DFT results

1. Ba2TiTaO6 in Fm-3m, #225: r2SCAN meta-GGA atomic volume 13.3 Å³ per atom
2. HfPtGa in P-6m2: SCAN+rVV10 atomic volume 16.4 Å³ per atom
3. Sc2O2IBr in C2/m, #12: rVV10 atomic volume 21.5 Å³ per atom
4. Si2GeSn in Fmm2, at 2 GPa: GFN1-xTB (tight binding) atomic volume 25.3 Å³ per atom
5. CdZn3Te2Se2 in Amm2, #38: r2SCAN meta-GGA atomic volume 27.1 Å³ per atom
6. VPd3Cu2 in P4/mmm, #123: DFT-LDA atomic volume 12.9 Å³ per atom
7. 4H-ZnS, uniaxial strain ∥ [0001]: +0.5%: DFT (PBEsol) atomic volume 19.2 Å³ per atom; vs experiment: unstrained ZnS (4-layer polytype, P63mc): volume = 19.81 Å³/atom (diffraction)
8. CaAl2Se4 in I-4, #82: r2SCAN meta-GGA atomic volume 26.7 Å³ per atom
9. Sr3V2O6 in I4/mmm, #139: DFT (PBEsol) (remark: doubtful) atomic volume 13.1 Å³ per atom
10. MgCd2S3 in I-4m2: DFT (PBEsol) atomic volume 24.0 Å³ per atom
11. Ta2Si in P-3m1, #164, -3% (10-10) biaxial strain: MACE-MPA-0 (machine-learned potential) atomic volume 16.7 Å³ per atom
12. GdCuO2 in P63/mmc, #194, -2% (0001) biaxial strain: MACE-MPA-0 (machine-learned potential) atomic volume 16.0 Å³ per atom
13. Zr2Ti2Pd3PtSi4 in Fmm2, #42: PET-OMat-S (machine-learned potential) atomic volume 17.9 Å³ per atom
14. Sc3SiTeSe in Imm2, #44: mBEEF atomic volume 22.4 Å³ per atom
15. ZrCoSi2 in R-3m: r2SCAN meta-GGA atomic volume 14.4 Å³ per atom
16. Y3ScAg4 in Im-3m, #229: DFT (PBEsol) atomic volume 22.1 Å³ per atom